Computed values

Compound & Space group & Case & measured & Theory & Remark & Result \\
\hline
ordered GaSe$_{0.5}$S$_{0.5}$ & R3m, #160 & atomically thin sheet, layer count 4 & - & r2SCAN+D3(BJ) & doubtful & ionization potential 5.23 eV \\
Cs$_{2}$SCl$_{4}$Br$_{2}$ & I4/mmm, #139 & - & - & PBEsol & - & electron effective mass m* 0.52 mₑ \\
CoPt2Cu & P4/mmm & - & - & EAM (force field) & - & K$_{0}$ 214 GPa \\
Zr4FeNi & I422 & - & - & r2SCAN+rVV10 & - & D(E) averaged from about 0.4 eV below to about 0.4 eV above E$_{F}$ 1.038 states/eV per atom \\
CuNiCa$_{2}$ (11$\bar{2}$0) & R3m, #160 & 6.1 Å thick film & - & mBEEF & - & work function 3.30 eV \\
CaHOAt (010) & C2/m, #12 & 8.3 Å thick film & - & HSE06 & - & computed VBM–CBM gap 4.25 eV \\
Ca$_{2}$SiS$_{4}$ (010) & Fddd, #70 & 11.9 Å thick film & - & HSE03 & - & computed smallest direct gap 3.462 eV \\
AlGa3P2Sb2 & Pm & - & - & PET-OMAD-S (machine-learned potential) & - & v$_{L}$ (polycrystal) 4.773 km s⁻¹; transverse wave speed c$_{T}$ in a polycrystalline solid 2.676 km s⁻¹; Debye temperature from elastic wave velocities 307.6 K \\
Sr2Zn3 & Cmce & (110) surface, 9.9 Å film & - & r2SCAN-L & - & computed VBM–CBM gap 0.00 eV \\
CdTe & - & Cd-site Pt, on 1 of 16 sublattice sites & - & r2SCAN & doubtful & ΔE$_{sub}$ 2.19 eV \\
RuVTa$_{6}$ & I4/mmm, #139 & Ru-site Ag, on 1 of 4 sublattice sites & - & r2SCAN & - & D(E) averaged from about 0.4 eV below to about 0.4 eV above E$_{F}$ 0.928 states/eV per atom \\
CuAu-ordered CuInS2 & P-4m2 & Ge substituting for Cu, 1 in 8 & undoped CuInS2 (chalcopyrite, I-42d): band gap = 1.53 eV (single crystal, 300 K, spectroscopic ellipsometry) & optB88-vdW & - & computed widest DOS gap near the Fermi level E$_{F}$ 0.334 eV; computed energy gap between occupied and unoccupied states 0.000 eV \\
Zn4STe2Se & Pm & - & - & GW (G0W0@PBE) & - & median of the energy distribution of optical transitions 5.869 eV \\
TaPt2SSe5 & Cm & neutral Pt vacancy (next to 1 S and 5 Se), 36-atom cell & - & rVV10 & - & D(E) averaged from about 0.4 eV below to about 0.4 eV above E$_{F}$ 0.344 states/eV per atom \\
Ag$_{3}$Cu$_{5}$Pd & Imm2, #44 & - & - & r2SCAN & - & average distance between Ag and its 12 nearest neighbours 2.716 Å \\
Sr2NiGe2 & C2/m & - & - & PET-OMAD-S (machine-learned potential) & - & cell volume per atom 23.3 A^3/atom \\
Ga$_{4}$CdSb$_{4}$S (11$\bar{2}$0) & R3m, #160 & 4.3 Å thick film & - & PBEsol & - & computed VBM–CBM gap 1.16 eV \\
Au$_{3}$Co$_{2}$Ti$_{3}$ & P$\bar{6}$2m, #189 & - & - & PET-OMat-S (machine-learned potential) & - & cell volume per atom 15.2 A^3/atom \\
LaAlGeO5 & C2/c & F substituting for O (3-fold site), 1 in 20 & - & HSE06 & - & computed widest DOS gap near the Fermi level E$_{F}$ 4.950 eV; computed energy gap between occupied and unoccupied states 0.000 eV \\
CsCl-type RuTi & - & Ru-site Nb, 25% Nb substitution & - & LDA & - & D(E) averaged from about 0.4 eV below to about 0.4 eV above E$_{F}$ 0.864 states/eV per atom \\
CuCaBN & P4/nmm, #129 & neutral missing B atom, 32 atoms per supercell & - & r2SCAN+D3(BJ) & - & D(E) averaged from about 0.4 eV below to about 0.4 eV above E$_{F}$ 0.248 states/eV per atom \\
PtSn$_{4}$S$_{3}$Se$_{7}$ & Cm, #8 & atomically thin sheet, layer count 2 & - & rVV10 & - & reciprocal of the direction-averaged inverse hole effective mass 0.541 mₑ \\
GaAu$_{4}$Hf (100) & Cmmm, #65 & 4.9 Å thick film & - & HSE12s & - & D(E) averaged from about 0.2 eV below to about 0.2 eV above E$_{F}$ 0.565 states/eV per atom \\
Ca6SnSiNF & F-43m & - & - & PET-MAD-S 1.6 (machine-learned potential) & - & cell volume per atom 22.6 A^3/atom \\
HfTe$_{3}$ & P2$_{1}$/m, #11 & Te-site S (site 1 of 3), on 1 of 24 sublattice sites & - & HSE06+D3(BJ) & doubtful: it includes the strain energy of another functional's geometry & ΔE$_{sub}$ -0.80 eV \\
Nb3Te2 & I4/mmm & - & - & r2SCAN+D3(BJ) & - & cell parameter a 3.493 Å; c 18.22 Å \\
Mg3ZnIn & C2/m & (001) surface, 9.3 Å film & - & PBEsol & - & specific surface energy 0.65 J m⁻² \\
rutile VO2 & P42/mnm & Ti substituting for V, 1 in 8 & - & PBEsol & - & D(E) averaged from about 0.4 eV below to about 0.4 eV above E$_{F}$ 0.499 states/eV per atom; degree of spin polarisation around E$_{F}$ 71.89 %; total magnetization of the cell 6.982 μB; largest local magnetic moment (spin contribution) 0.917 μB \\
Rb3K2CuP2 & R-3m & - & - & PBEsol & - & formation enthalpy -0.25 eV/atom \\
FeNa$_{6}$S$_{4}$ & P6$_{3}$mc, #186 & Fe-site Bi, on 1 of 4 sublattice sites & - & PBEsol & - & cell parameter a 9.000 Å; c 6.876 Å; average distance from the impurity site to the 4 nearest atoms 2.635 Å; ΔV/V (per-atom volumes) 4.111 % \\
Rb2LiIrH6 & P-3m1 & (11-20) surface, 11.8 Å film & - & r2SCAN & - & specific surface energy 0.35 J m⁻² \\
B2 ZnY & - & Zn-site Ga, on 1 of 16 sublattice sites & - & r2SCAN & - & D(E) averaged from about 0.4 eV below to about 0.4 eV above E$_{F}$ 0.761 states/eV per atom \\